DFT results

With BLYP, we obtain for ordered Mg<sub>0.75</sub>Zn<sub>0.25</sub>O (Pm) a volume of 13 A^3/atom.
With DFT (r2SCAN), we obtain for MgPtAs (F-43m) a volume of 19 A^3/atom.
Calculations on Fe<sub>2</sub>MnTi<sub>3</sub> (P4/mmm) (at 8 GPa) with hybrid DFT (HSE06) yield a volume of 12 A^3/atom.
With LAK, we obtain for PdMg<sub>2</sub>H<sub>4</sub> (I4/mmm) a volume of 9 A^3/atom.
With DFT-PBEsol, we obtain for Ca2Co3Ag (R-3m) a volume of 16 A^3/atom.
With DFT (r2SCAN), we obtain for BiInRb<sub>2</sub>Br<sub>4</sub>Cl<sub>2</sub> (P1) a volume of 38 A^3/atom.
With DFT (r2SCAN), we obtain for ordered SrMgZnSi<sub>1.5</sub>Ge<sub>0.5</sub> (C2) a volume of 21 A^3/atom.
Calculations on TiBaAs<sub>2</sub> (P6<sub>3</sub>/mmc) (+1.2% biaxial strain in the (0001) plane) with SevenNet-0 (machine-learned potential) yield a volume of 26 A^3/atom.
With r2SCAN+D3(BJ), we obtain for ordered Ba<sub>1.5</sub>Ca<sub>2.5</sub>Cd (P1) a volume of 42 A^3/atom.
Calculations on CsCl-type RuTi with DFT (LDA) yield a volume of 14 A^3/atom. As measured, RuTi (Pm-3m) has a volume of 14.42 Å³/atom (diffraction).
Calculations on MnK<sub>2</sub>Cl<sub>4</sub>Br<sub>2</sub> (I4/mmm) (+1.2% biaxial strain in the (001) plane) with MACE-MPA-0 (machine-learned potential) yield a volume of 30 A^3/atom.
With PET-MAD-S 1.6 (machine-learned potential), we obtain for WO<sub>2</sub> (Fm-3m) (+1% biaxial strain in the (001) plane) a volume of 10 A^3/atom. As measured, unstrained WO2 (P21/c) has a volume of 11.09 Å³/atom (diffraction).